{"formula": "LaTi2Al20", "sg": "Fd-3m", "xc": "r2SCAN0", "lattice constant a [Å]": 14.616, "experiment": "a = 14.771 Å (298 K, diffraction)"}
{"formula": "LaIn3", "sg": "Pm-3m", "xc": "LDA", "formation energy [eV/atom]": -0.53, "experiment": "formation enthalpy = -209 kJ/mol, or -0.542 eV/atom (AuCu3 type, 298 K, calorimetry)"}